Simulation summary

DSH predicts that rhombohedral MgZnSeTe (R3m) (-0.8% biaxial strain in the (0001) plane) has a calculated lowest direct bandgap of 2.863 eV.

DFT-PBEsol predicts that trigonal Ba3HfZr2O9 (P-3m1) (+2.25% shear strain between [0001] and [11-20]) has a calculated lowest direct bandgap of 3.343 eV.

r2SCAN+rVV10 gives LaScIn2O6 (R-3) (-1.6% uniaxial strain along [11-20]) a calculated lowest direct bandgap of 3.465 eV.

hybrid DFT (HSE06) gives Cs4Pt2S2TeSe (Cm) a calculated lowest direct bandgap of 2.361 eV.

WC gives tetragonal Na2InGaSe4 (I-4) (at 1.5 GPa) (remark: doubtful: it relaxed to a cell whose proportions differ from the given one's by over 8%) a calculated lowest direct bandgap of 1.436 eV.

hybrid DFT (HSE06) gives tetragonal AgIn2AsTe2 (I-4m2) a calculated lowest direct bandgap of 0.511 eV.

DFT-PBEsol gives orthorhombic Ge (Cmcm) (remark: doubtful: the gap is so narrow that the bands may be crossed or inverted) a calculated lowest direct bandgap of 0.214 eV.

HSE03 predicts that trigonal InAl3N4 (P3m1) (at 8 GPa) has a calculated lowest direct bandgap of 2.447 eV.

HISS gives orthorhombic Cu2SiTe3 (Cmc2_1) a calculated lowest direct bandgap of 1.678 eV.

DFT (r2SCAN) predicts that In2GaAlP3Sb (Cm) (-2% biaxial strain in the (001) plane) has a calculated lowest direct bandgap of 0.542 eV.

Measurements on GaP (zincblende, F-43m) find a smallest direct gap of 2.78 eV (300 K, at zone centre). DD-r2SCANH predicts that tetragonal GaP (P4_2/mnm) has a calculated lowest direct bandgap of 2.162 eV.

vdW-DF-cx predicts that orthorhombic SnH3Cl (Cmc2_1) (at 4 GPa) has a calculated lowest direct bandgap of 3.915 eV.

Experiment gives GaAl3N4 (alloy, P63mc) a band gap of 5.2 eV (film, doped, 295 K, photoluminescence). hybrid DFT (HSE06) predicts that rhombohedral GaAl3N4 (R3m) has a calculated lowest direct bandgap of 4.484 eV.

Experiment gives unstrained LaScO3 (Pnma) a band gap of 6.0 eV (onset of optical conductivity). evGW0@PBEsol predicts that orthorhombic LaScO3 (+1.6% biaxial strain in the (001) plane) has a calculated lowest direct bandgap of 7.108 eV.

In experiments on unstrained Mg2Si (Fm-3m), the smallest direct gap is 2.17 eV (roughly, at 77 K, by reflectivity). hybrid DFT (HSE06) gives antifluorite Mg2Si (-2% biaxial strain in the (111) plane) a calculated lowest direct bandgap of 2.557 eV.

Experiment gives InSe (R3m) a smallest direct gap of 1.35 eV (rhombohedral). HSE06+D3(BJ) gives γ-InSe (R3m) a calculated lowest direct bandgap of 1.148 eV.

hybrid DFT (HSE06) predicts that trigonal RbIrS2 (P-3m1) has a calculated lowest direct bandgap of 2.534 eV and a hole effective mass (harmonic mean over directions) of 0.924 m_0.

When Ba2WO5 (Pnma) is measured, the band gap is 3.9 eV (powder, UV-vis diffuse reflectance). hybrid DFT (HSE06) gives orthorhombic Ba2WO5 (Pnma) a calculated lowest direct bandgap of 4.330 eV.

HSE06+D3(BJ) predicts that SrCdAsI (R-3m) (-1% biaxial strain in the (0001) plane) has a calculated lowest direct bandgap of 1.713 eV, a total energy per atom referenced to zero strain of 1.581 meV/atom and an avg. in-plane stress (+ = tension) of -0.832 GPa.

HSEsol predicts that trigonal TlSbTeO6 (P312) (-2% biaxial strain in the (0001) plane) has a calculated lowest direct bandgap of 3.565 eV.

PBE0 gives cubic LiCaCoH6 (F-43m) (+1% biaxial strain in the (110) plane) a calculated lowest direct bandgap of 5.252 eV.

hybrid DFT (HSE06) predicts that trigonal MgZn5Se6 (P3m1) has a calculated lowest direct bandgap of 2.554 eV.

hybrid DFT (HSE06) predicts that orthorhombic Cu2CdGeS2Se2 (Fmm2) (-1.2% biaxial strain in the (001) plane) has a calculated lowest direct bandgap of 1.286 eV, a total energy per atom referenced to zero strain of 1.601 meV/atom and an avg. in-plane stress (+ = tension) of -0.995 GPa.

HISS gives rhombohedral Mg4SnSe2Te3 (R3m) a calculated lowest direct bandgap of 1.838 eV and a hole effective mass (harmonic mean over directions) of 0.472 m_0.